DFT results

When rhombohedral Sb2Te3 in R-3m is calculated with MS2, Reuss's bound, as under hydrostatic pressure, the bulk modulus K is 2 GPa. In the lab, it shows a bulk modulus of 30.2 GPa (powder, high-pressure X-ray diffraction).
When MnSiO3 clinopyroxene is calculated with revPBE+D3 (remark: D3 may have made this false; in its own antiferromagnetic order), the magnetic moment is 0.0 μ_B/atom.